Calculated properties

## WV4 in I4/m, on the lattice of WCr4
DFT-r2SCAN results
calculated band gap: 0.00 eV

## Mg2Hg3ZnS6 in P3m1, at 0.5 GPa
AM05 results
conduction-band effective mass: 0.11 m₀

## Sr2NiPt3Si4 in P-4m2
PET-OMat-S (machine-learned potential) results
single-crystal elastic constant C44: 49.05 GPa
ν_VRH: 0.356
aggregate compressional wave velocity V_P: 4.306 km/s
S-wave velocity of the polycrystalline material: 2.034 km/s
θ_D from elastic constants: 259.0 K

## C12H10Cl2ZnN2O4 in P-1
SevenNet-l3i5+D3(BJ) (machine-learned potential) results
heat of formation: -0.45 eV per atom

## VInSbF6 in P3, parallel spin configuration
r2SCAN+rVV10 results
magnetic moment per atom: 0.33 Bohr magnetons per atom

## AsF3 in Ama2
HSE06+D3 results
a-axis length: 7.196 Å
density ρ: 3.196 g cm⁻³
mean distance to the closest neighbouring atom: 1.748 Å

## FePd2Ni in P2/m
PET-OMat-S (machine-learned potential) results
remark: without LO-TO splitting
highest optical phonon frequency at Γ: 280 1/cm

## Mg6BiSbN in F-43m, (001) in-plane biaxial strain of +1%
DFT-r2SCAN results
atomic volume: 19.9 Å³ per atom

## CaSc2O4 in Pnma, +5.4% shear strain between [100] and [010]
EV93 results
calculated direct gap E_g,dir: 3.750 eV

## MnNi2 in Cmcm
DFT-PBEsol results
remark: not the ground state
DOS near E_F (about ±0.2 eV): 1.695 states/eV per atom
spin polarisation of the electronic states near the Fermi level: 46.72 %
Voigt–Reuss–Hill shear modulus: 99.81 GPa
VRH Young's modulus: 256.4 GPa
maximum atom-resolved spin moment: 1.544 μB
ν_VRH: 0.284

## L10 AuCu
DFT (LDA) results
DOS near E_F (about ±0.2 eV): 0.307 states/eV per atom
avg. Fermi velocity v_F: 11.00 10⁵ m/s

## Ga4PBi3 in R3m, at the lattice parameters of Ga4AsBi3
DFT-PBEsol results
DOS near E_F (about ±0.2 eV): 0.122 states/eV per atom

## Sn2WMoS8 in P3m1
r2SCAN+D3(BJ) results
atomic volume: 20.1 Å³ per atom

## BeHgGe2As4 in Ama2
SOGGA11 results
remark: doubtful: it includes the strain energy of another functional's geometry
total energy with respect to the I-42m-ordered phase: -0.129 meV atom⁻¹

## Hf2NbSnS8 in P2/m, +1% axial strain in the [001] direction
r2SCAN+D3(BJ) results
DOS near E_F (about ±0.4 eV): 0.263 states/eV per atom
strain energy: 0.848 meV atom⁻¹
longitudinal stress in uniaxial tension (+) or compression (−): 1.271 GPa

## V3Ru3Ga2 in R3m
PET-MAD-S 1.6 (machine-learned potential) results
Voigt–Reuss–Hill shear modulus: 81.44 GPa
VRH Young's modulus: 216.2 GPa
single-crystal elastic constant C11: 337.5 GPa
single-crystal elastic constant C12: 161.6 GPa
single-crystal elastic constant C13: 136.9 GPa
single-crystal elastic constant C33: 335.2 GPa

## In3CuAl3Ge2 in P-62m
MACE-MPA-0 (machine-learned potential) results
compression modulus: 57 GPa

## Ti2Zr2O in P4/mmm, -0.8% biaxial strain in the (110) plane
PBEsol+DMFT results
largest screened d-shell local moment in the paramagnetic phase: 0.307 μB
largest instantaneous d-electron local moment: 1.674 μB
QP mass enhancement: 1.210

## CaCoRuSiGe in P4mm
DFT-PBEsol results
heat of formation: -0.58 eV per atom

## As2InSe4Cl in C2/m
DFT-PBEsol results
directionally averaged hole effective mass (harmonic mean): 0.540 m₀
Voigt–Reuss–Hill shear modulus: 17.57 GPa
VRH Young's modulus: 45.12 GPa
ν_VRH: 0.284
aggregate compressional wave velocity V_P: 3.313 km/s

## AsGaO3 in P4mm
r2SCAN+D3(BJ) results
heat of formation: -1.36 eV per atom

## manganese silicon telluride (Mn3Si2Te6) in P-31c
DFT (LDA) results
remark: not the ground state
DOS near E_F (about ±0.4 eV): 0.612 states/eV per atom
spin polarisation of the electronic states near the Fermi level: -16.96 %
maximum atom-resolved spin moment: 4.083 μB
measured: ordered moment = 4.2 μB (single crystal, for Mn, 4 K, single-crystal neutron diffraction)

## Nb5CN4 in R-3m
DFT-PBEsol results
atomic volume: 10.6 Å³ per atom

## Ti3Co4Al in P4/mmm
LDA (VWN) results
magnetic moment per atom: 0.20 Bohr magnetons per atom

## CuAuBi2Te6 in Cm, +1.6% uniaxial strain along [001]
DFT-HSE06 results
a-axis length: 19.78 Å
b: 4.501 Å
c: 7.562 Å
density ρ: 7.125 g cm⁻³
mean distance to the closest neighbouring atom: 2.752 Å
minimum first-shell coordination distance d_min of Cu: 2.610 Å

## LiF5 in I41/amd
DFT-r2SCAN results
atomic volume: 11.3 Å³ per atom

## In7N2PAs4 in Imm2
DFT-r2SCAN results
atomic volume: 23.8 Å³ per atom

## Hf5MnCo4 in P4/mmm
DFT-HSE06 results
magnetic moment per atom: 0.33 Bohr magnetons per atom

## B5Al2As3Sb4 in R3m
PET-OMAD-S (machine-learned potential) results
heat of formation: 0.32 eV per atom

## Pd2B in I4/mcm
DFT-r2SCAN results
heat of formation: -0.09 eV per atom

## tin ditelluride (SnTe2) in P63mc, (0001) in-plane biaxial strain of -1%
r2SCAN+rVV10 results
out-of-plane strain ε_⊥ for the (0001) orientation: 1.877 %

## BaGdO6I in P312
DFT-PBEsol results
conduction-band effective mass: 0.57 m₀